Computed values

crystal  space group  theory  remark  result  experimental value
B1 AsYb  -  optB88-vdW  -  bulk modulus 62 GPa  bulk modulus 85 GPa (295 K, synchrotron powder X-ray diffraction under pressure)
AgBiP2S6  No. 2  r2SCAN+D4  -  formation energy -0.36 eV/atom  -
α-C2Th  -  SCAN  -  lattice constant a 6.729 Å; lattice constant b 4.240 Å; lattice constant c 6.725 Å; cell angle β 103.38 degrees  a = 6.691, b = 4.231, c = 6.744 Å (monoclinic C2/c, powder, on the paper's own axes)
K3B6O10Cl  R3m  r2SCAN+D3  -  volume 12.8 Å³/atom  volume 12.91 Å³/atom (293 K, diffraction)
TeZn  -  optB88-vdW  -  isotropic shear modulus 21.7 GPa; isotropic Young's modulus 56.1 GPa; isotropic Poisson's ratio 0.291; elastic constant C11 63.5 GPa; elastic constant C12 35.5 GPa; elastic constant C13 35.5 GPa  shear modulus 23 GPa (polycrystal, 298 K), Young's modulus 61.1 GPa, Poisson's ratio 0.3 (isotropic average of measured elastic constants), C11 71.3 GPa (300 K), C12 40.78 GPa (cubic, single crystal, 298 K)
lillianite (Bi2Pb3S6)  -  r2SCANh  it relaxed far from the starting structure  computed band gap 1.37 eV  -
CdSe4SnTl2  No. 121  PBE0  -  computed least direct gap 1.88 eV  band gap 1.39 eV (optical)
Heusler Co2MnSn  -  r2SCAN+rVV10  -  lattice constant a 5.929 Å  a = 6 Å (L21, 298 K)
delafossite CuFeO2  -  r2SCAN+U  the highest of several in any direction; with PBEsol+U's ε∞  LO phonon at Γ 672 cm⁻¹  -
Pt  Fm-3m  r2SCAN+D4  -  volume 15.2 Å³/atom  volume 15.08 Å³/atom (diffraction)
antifluorite BBe2  -  PBE0  -  volume 7.9 Å³/atom  volume 8.49 Å³/atom (diffraction)
La3Ni  No. 62  RPBE  -  net magnetic moment 0.00 μB/atom  -